Computed values

Compound  Symmetry  Case  Theory  Remark  Result  measured
intermetallic Tm$_2$Ru$_2$Sn  P4/mbm  -  r2SCAN  -  formation energy from the elements -0.53 eV per atom  -
Zn$_2$BPN$_4$  Pc  -  r2SCAN  -  net magnetization 0.00 μB per atom  -
LiPtAsS$_2$  P2$_1$  -  r2SCAN  -  energy separation to the next band at the valence band maximum 0.03 eV  -
Zr$_3$Si$_2$ (zirconium silicide)  P4/mbm  -  r2SCAN  -  shear modulus of elasticity 94 GPa; E-modulus 231 GPa  -
BiGaF$_8$ (bismuth gallium fluoride)  C2/m  -  r2SCAN+rVV10  -  vertical energy gap from the conduction band edge to the next band up 0.47 eV; smallest separation ΔE$_{min}$ to the next band for near-edge hole states 0.01 eV; minimum eigenvalue of the hole effective-mass tensor 14.83 m0; absolute VBM offset between spin channels 0.00 eV; energy separation to the next band at the valence band maximum 0.17 eV  -
Ta6NbPdSe  P4/nmm  -  r2SCAN+rVV10  -  formation energy from the elements -0.27 eV per atom  -
Sc$_4$TaN$_4$ (scandium tantalum nitride)  P3m1  -  r2SCAN  the magnetic order is undecided  net magnetization 0.10 μB per atom  -
Mn$_2$TaN$_3$ (manganese tantalum nitride)  Cmc2$_1$  -  r2SCAN  -  cell volume per atom 13.0 Å³/atom  -
MgRu$_2$OsSi$_4$ (magnesium ruthenium osmium silicide)  P-1  -  r2SCAN+rVV10  -  cell volume per atom 14.0 Å³/atom  -
Sr$_4$Sm$_4$Ga$_3$AlO$_{16}$  P1  (01-1) surface  r2SCAN+rVV10  about 0.7 eV more on a face of like energy; 4f levels left out  electron affinity at the semilocal level 1.37 eV; ionisation energy I at the semilocal level 5.79 eV  -
Ac$_6$Zn$_4$O$_{13}$ (actinium zinc oxide)  Cm  -  r2SCAN+U  -  net magnetization 0.00 μB per atom  -
MoB$_2$O$_6$  Pnma  -  r2SCAN  -  cell volume per atom 12.5 Å³/atom  -
Mg$_2$SnS$_4$ (magnesium tin sulfide)  Cmmm  -  HSE06  -  calculated direct band gap 2.24 eV  Mg2SnS4 (orthorhombic, Pnma): band gap 2.05 eV (approximate)
Ca$_3$Al$_2$Hf$_2$SiO$_{12}$  I4$_1$22  site: Ca2  PBEsol ΔSCF, scaled to measurement  -  estimated position of the lowest-energy 4f–5d absorption of trivalent cerium 2.99 eV  -
intermetallic CaRh$_3$Ga$_2$  P6/mmm  (21-31) surface  r2SCAN  -  electron work function 4.17 eV  -
Co$_{16}$Al$_{14}$SiB  Cm  -  PBEsol  -  calculated electronic band gap 0.00 eV  -
TiZnSb (titanium zinc antimonide)  P4/nmm  -  r2SCAN  -  cell volume per atom 19.1 Å³/atom  -
Mg2SiSb2Te  I-4m2  -  r2SCAN+rVV10  -  cell volume per atom 30.9 Å³/atom  -
intermetallic HfPd$_2$Ag$_2$  Cmmm  (151) surface  PBEsol  -  electron work function 4.61 eV  -
NbPd$_3$Te (niobium palladium telluride)  Pmmm  -  r2SCAN  -  calculated electronic band gap 0.00 eV  -
pyrite-type RhTe$_2$  -  (210) surface  r2SCAN+rVV10  -  electron work function 4.79 eV  -
AgBi$_5$Ta$_4$O$_{18}$ (silver bismuth tantalum oxide)  Pmc2$_1$  -  HSE06  -  cell volume per atom 13.9 Å³/atom  -
Y$_3$AlO$_6$ (yttrium aluminum oxide)  Pnma  -  HSE06  -  cell volume per atom 14.2 Å³/atom  -
intermetallic Y$_3$Th$_2$Sn$_3$  P6$_3$/mcm  (10-10) surface  r2SCAN  -  surface energy 1.09 J m⁻²  -
Ti5C4Bi  P63/mmc  -  r2SCAN  -  shear modulus of elasticity 105 GPa; E-modulus 262 GPa  -
MgAl$_6$O$_{10}$ (magnesium aluminum oxide)  Cm  interstitial sodium (Na$_\text{i}$)  r2SCAN, against HSE06's band edges  -  donor level below the CBM 1.66 eV; distance of the deepest charge transition level from the closer band edge 1.66 eV  -
Rb2LiLaH6  Fm-3m  -  r2SCAN  -  shear modulus of elasticity 9 GPa; E-modulus 23 GPa  -
AgIn(CO$_3$)$_2$  P6$_3$/m  -  r2SCAN+rVV10  -  cell volume per atom 11.7 Å³/atom  -
NaBi2  P-421m  -  r2SCAN+rVV10  -  cell volume per atom 34.4 Å³/atom  -
Rb2HfF6  P-3m1  -  r2SCAN  -  net magnetization 0.00 μB per atom  -
Hf$_4$Nb$_4$TlGe$_8$Sb$_4$Te$_4$  Cmmm  -  r2SCAN+rVV10  -  incompressibility 64 GPa  -
intermetallic ThPd$_2$  I4/mmm  -  r2SCAN  -  incompressibility 125 GPa  -